DFT results

zinc-blende SrO; PBEsol; mean κ<sub>lat</sub> (T = 300 K): 24.59 W m-1 K-1; isotopically pure lattice thermal conductivity κ<sub>pure</sub> at 300 K, averaged over x, y and z: 24.77 W m-1 K-1; vs experimental value: SrO (Fm-3m): thermal conductivity 10 W/(m K) (300 K)
wurtzite-derived Mg<sub>2</sub>SbN<sub>3</sub>, ε_[001] = -1.6%, uniaxial; PET-OMat-S (machine-learned potential); mean κ<sub>lat</sub> (T = 300 K): 33.05 W m-1 K-1; isotopically pure lattice thermal conductivity κ<sub>pure</sub> at 300 K, averaged over x, y and z: 34.23 W m-1 K-1